Computed values

crystal & space group & case & measured & method & remark & result \\
\hline
monoclinic K$_2$Ga$_2$S$_2$TeSe & Pm & - & - & hybrid DFT (HSE06) & - & calculated E$_g$ (direct) 1.984 eV \\
monoclinic ZnPS$_3$ & C2/m & - & - & r²SCAN+rVV10+SOC & - & calculated E$_g$ (direct) 2.824 eV \\
tetragonal AlB$_4$N$_5$ & I$\bar{4}$m2 & uniaxially strained by -2% along [110] & - & DFT (PBEsol) & - & calculated E$_g$ (direct) 3.575 eV \\
Pb2MgSSe2 & Imm2 & -0.75% uniaxial strain along [100] & - & M11 & - & calculated E$_g$ (direct) 5.906 eV \\
tetragonal MgBeGeSiAs$_4$ & I$\bar{4}$ & cell parameters taken from MnBeGeSiAs$_4$ & - & hybrid DFT (HSE06) & - & calculated E$_g$ (direct) 1.813 eV \\
tetragonal ordered Mg$_{0.5}$Hg$_{0.5}$Te & P$\bar{4}$m2 & - & - & TASK & - & calculated E$_g$ (direct) 1.609 eV \\
hexagonal CsScS$_2$ & P6$_3$/mmc & P = 6 GPa & - & DD-r²SCANH & - & calculated E$_g$ (direct) 4.072 eV \\
AgF2H & P63/mmc & +3% shear strain between [1-100] and [0001] & - & RS-DDH & - & calculated E$_g$ (direct) 6.161 eV \\
K3ClBr2 & P-3m1 & at 1 GPa & - & DFT (PBEsol) & - & calculated E$_g$ (direct) 4.582 eV \\
AgInTe2 & I-42m & +1% biaxial strain in the (110) plane, other dimensions held & unstrained AgInTe2 (I-42d): smallest direct gap 1.12 eV (300 K, absorption) & evGW0@r²SCAN & - & calculated E$_g$ (direct) 1.921 eV \\
InB3P2As2 & Cm & - & - & hybrid DFT (HSE06) & doubtful & calculated E$_g$ (direct) 1.115 eV \\
tetragonal Mg$_2$ZnO$_3$ & I4/mmm & uniaxially strained by +0.8% along [001] & - & hybrid DFT (HSE06) & - & calculated E$_g$ (direct) 5.143 eV \\
hexagonal BaMg$_3$S$_4$ & P6$_3$/mmc & cell parameters taken from BaMg$_3$Se$_4$ & - & BEEF-vdW & - & calculated E$_g$ (direct) 2.006 eV \\
trigonal KPdO$_6$Br & P312 & - & - & sX-LDA & - & calculated E$_g$ (direct) 3.324 eV \\
orthorhombic Al$_2$NP & Pmn2$_1$ & - & - & hybrid DFT (HSE06) & - & calculated E$_g$ (direct) 1.067 eV \\
1T-hafnium disulphide & P$\bar{3}$m1 & uniaxially strained by +3% along [1$\bar{1}$00] & - & GW (G0W0@HSE06) & - & calculated E$_g$ (direct) 3.044 eV \\
rhombohedral CaBa$_2$Br$_6$ & R$\bar{3}$m & - & - & PBE0 & - & calculated E$_g$ (direct) 6.037 eV \\
Ca2Pb3O8 & C2/m & at 5 GPa & - & hybrid DFT (HSE06) & - & calculated E$_g$ (direct) 2.823 eV \\
cubic NbFeP & F$\bar{4}$3m & cell parameters taken from NbFeAs & - & revTPSS & - & calculated E$_g$ (direct) 1.266 eV \\
rhombohedral LuLaN$_2$ & R$\bar{3}$m & - & - & hybrid DFT (HSE06) & - & calculated E$_g$ (direct) 1.067 eV \\
rock-salt ZnO & Fm-3m & -1% uniaxial strain along [001] & unstrained ZnO (P63mc): band gap 3.37 eV (powder, 10 K, photoluminescence) & r²SCAN50 & - & calculated E$_g$ (direct) 7.871 eV; E$_{strained}$ − E$_{unstrained}$ 0.574 meV per atom; axial stress under uniaxial loading (tensile positive) -1.986 GPa \\
orthorhombic K$_2$Li$_2$SnTe$_4$ & C222 & - & - & rev-vdW-DF2 & - & calculated E$_g$ (direct) 0.625 eV \\
hexagonal NaZnP & P6$_3$/mmc & - & - & DFT (PBEsol) & - & calculated E$_g$ (direct) 1.096 eV \\
cubic Ag$_3$SbO$_4$ & P$\bar{4}$3n & uniaxially strained by +1% along [110] & - & hybrid DFT (HSE06) & doubtful & calculated E$_g$ (direct) 0.821 eV \\